We ran MS-PBEl on Zr3Au [P4/mmm, tetragonal] and found that its volume is 21 A^3/atom. When Zr3Au (Pm-3n) is measured, the volume is 20.64 Å³/atom (diffraction). We ran LDA on RbCsZn2As2 [P-3m1, trigonal] and found that its volume is 28 A^3/atom. When InGaSb2 [P3m1, trigonal] is calculated with PET-MAD-S 1.6 (machine-learned potential), the volume is 32 A^3/atom. We ran vdW-DF2 on Pt8Ni2ZnHg [I4/mmm, tetragonal] and found that its volume is 17 A^3/atom. We ran HSE06 on MgScAg2 [Fm-3m, cubic] and found that its volume is 19 A^3/atom. We ran r2SCAN+D3(BJ)-ATM on Sc3PtZn2 [P-3m1, trigonal] and found that its volume is 18 A^3/atom. We ran PBEsol on Zr2TaNbGe2 [Immm, orthorhombic] (+3% biaxial strain in the (001) plane) and found that its volume is 19 A^3/atom. When AgAlSe2 [P42/m, tetragonal] is calculated with r2SCAN, the volume is 30 A^3/atom. Measurements on AgAlSe2 (I-42d) find a volume of 23.83 Å³/atom (diffraction). When Sn3ZnO4 [Amm2] is calculated with vdW-DF3-opt2, the volume is 18 A^3/atom. When Ba2Au4ZnGaIn2 [C222, orthorhombic] is calculated with HSE06, the volume is 25 A^3/atom. When MoVIr2 [P4/mmm] is calculated with PBEsol, the volume is 14 A^3/atom. When LaPtGa3 [I4mm, tetragonal] is calculated with HSE12s, the volume is 20 A^3/atom. We ran SevenNet-l3i5 (machine-learned potential) on NbTiN [P4/nmm, tetragonal] and found that its volume is 13 A^3/atom. When HfSn2GeO8 [Cmm2, orthorhombic] is calculated with PET-OMAD-S (machine-learned potential), the volume is 12 A^3/atom. We ran r2SCAN+D3(BJ) on CdHg3O4 [Pm, monoclinic] and found that its volume is 15 A^3/atom. When NaLa2AgTe4 [P2/m] is calculated with PBEsol, the volume is 31 A^3/atom. When wurtzite-derived Mg2PN3 is calculated with PET-MAD-S 1.6 (machine-learned potential), the volume is 11 A^3/atom. In experiments on it, the volume is 10.87 Å³/atom (diffraction). We ran HSE06 on Zr4CN3 [Cmmm, orthorhombic] and found that its volume is 12 A^3/atom. When Pd9Ag2Au [P-3m1, trigonal] is calculated with EAM (force field), the volume is 15 A^3/atom. We ran WC on Ba3Mg2 [P-3m1, trigonal] and found that its volume is 43 A^3/atom. When orthorhombic NiGe [Pnma] (+2% uniaxial strain along [001]) is calculated with HSE06, the volume is 13 A^3/atom. In the lab, unstrained NiGe (Pnma) shows a volume of 13.40 Å³/atom (diffraction). When BaIrNiCu [R3m] (+0.8% biaxial strain in the (0001) plane) is calculated with r2SCAN+rVV10, the volume is 21 A^3/atom. We ran r2SCAN+D3(BJ) on Y2CuZnAs2O2 [P-4m2, tetragonal] (+2.4% biaxial strain in the (110) plane) and found that its volume is 17 A^3/atom. We ran PBEsol on GaBP2 [P-4m2] (+0.5% uniaxial strain along [001]) and found that its volume is 16 A^3/atom. When half-Heusler TiIrAs [F-43m] is calculated with r2SCAN, the volume is 17 A^3/atom. When Ba3HfTi2O9 [P-3m1] is calculated with r2SCAN+D3(BJ)-ATM, the volume is 13 A^3/atom. When Mo3W3Pt2 [R32, rhombohedral] is calculated with r2SCAN, the volume is 16 A^3/atom. When TlPF6 [R-3m] (+0.8% biaxial strain in the (0001) plane) is calculated with PBEsol (remark: doubtful: two programs disagree under PBEsol), the volume is 15 A^3/atom. Experimentally, unstrained TlPF6 (Pa-3) has a volume of 15.64 Å³/atom (diffraction). We ran PBEsol on MnCoNi4 [Pmm2, orthorhombic] and found that its volume is 11 A^3/atom. We ran PBEsol on Cu2MnSiSe4 [I-42m, tetragonal] (+1.6% biaxial strain in the (001) plane) and found that its volume is 21 A^3/atom. We ran AM05 on PdNi2ZnCd2 [I4mm, tetragonal] and found that its volume is 14 A^3/atom. We ran HSEsol on CdZn3Se2Te2 [R3m, rhombohedral] and found that its volume is 26 A^3/atom.